According to DFT-r2SCAN, Ge5Pb2Si3 (space group No. 119) has a total DOS at the Fermi energy of 0.023 states/eV per atom. According to DFT-PBEsol, MoN5Nb2Ti2 (space group No. 8) ((001) in-plane biaxial strain of +1.2%) has a near-Fermi-level density of states (DOS, window half-width ≈ 0.2 eV) of 0.446 states/eV per atom, a strain energy of 5.049 meV/atom and a ⟨σ_∥⟩ (tension positive) of 6.871 GPa. At the DFT-PBEsol level, Fe3CoS2Se2 (space group Pm) shows a length of lattice vector a of 5.119 Å, a b-axis lattice constant of 3.295 Å, a c lattice constant of 6.275 Å, a crystal density of 7.134 g/cm^3, a mean nearest-neighbour (NN) spacing of 2.196 Å and a β (conventional cell) of 99.50 °. According to PBE+D3(BJ), MoS3Se5W3 (space group No. 156) (-3.6% (0001) biaxial strain, out-of-plane dimension fixed) has a mean nearest-neighbour (NN) spacing of 2.449 Å, a shortest S–neighbor distance in the first coordination shell of 2.391 Å and a distance from sulfur to the furthest atom in its first coordination sphere of 2.392 Å. According to PW91, AgCu5NiPt (space group No. 25) (+0.75% uniaxial strain parallel to [001]) has a near-Fermi-level density of states (DOS, window half-width ≈ 0.2 eV) of 0.459 states/eV per atom. According to PET-MAD-S 1.6 (machine-learned potential), TiWN (space group P31m) has an arithmetic mean of the Voigt and Reuss shear moduli of 108.4 GPa, a VRH Young's modulus of 284.3 GPa, an elastic modulus C11 of 390.4 GPa, an elastic modulus C12 of 169.4 GPa, an elastic modulus C13 of 195.4 GPa and an elastic modulus C33 of 362.1 GPa. At the MACE-MPA-0 (machine-learned potential) level, O7ScSi2Y (space group No. 15) (C2 site ordering, fraction of unlike pairs = 33%) shows a ΔE_f of -3.35 eV atom⁻¹. According to DFT-PBEsol, Cu2O6WZr (space group No. 148) has a length of lattice vector a of 5.198 Å, a c lattice constant of 14.29 Å, a crystal density of 7.423 g/cm^3 and a mean nearest-neighbour (NN) spacing of 1.960 Å. At the HSE06@PBE level, sodium carbonate (space group No. 194) ((0001) in-plane biaxial strain of +1.5%) shows a calculated minimum direct band gap of 4.955 eV. According to PBE+D3(BJ), gray tin (tin) (+0.8% uniaxial strain parallel to [001]) has a mean atomic volume of 36.1 A^3/atom. In experiments on unstrained Sn (Fd-3m), the volume is 34.19 Å³/atom (diffraction). At the DFT-PBEsol level, Mn3NiN (space group P4/mmm) shows a mean atomic volume of 10.2 A^3/atom. When Mn3NiN (Pm-3m) is measured, the volume is 11.74 Å³/atom (diffraction). According to DFT-PBEsol, Ga3N4Sc (space group No. 221) ((110) in-plane biaxial strain of +0.5%) (remark: without LO-TO splitting) has a maximum zone-center phonon frequency (no LO-TO splitting) of 575 cm^-1. At the DFT-PBE level, V2HfCN2 (space group P3m1) shows a crystal density of 8.935 g/cm^3, a mean nearest-neighbour (NN) spacing of 2.116 Å, a length of lattice vector a of 3.063 Å, a c lattice constant of 7.328 Å and an average V-site bond length (6 nearest neighbors) of 2.112 Å. At the DFT-r2SCAN level, NaCr4F13 (space group I-4) shows a net magnetization of 0.00 μB per atom. At the DFT (LDA) level, antifluorite potassium selenide (remark: without LO-TO splitting) shows a maximum zone-center phonon frequency (no LO-TO splitting) of 133 cm^-1. At the PET-MAD-S 1.6 (machine-learned potential) level, In2NSb (space group No. 160) shows a ΔE_f of 0.19 eV atom⁻¹.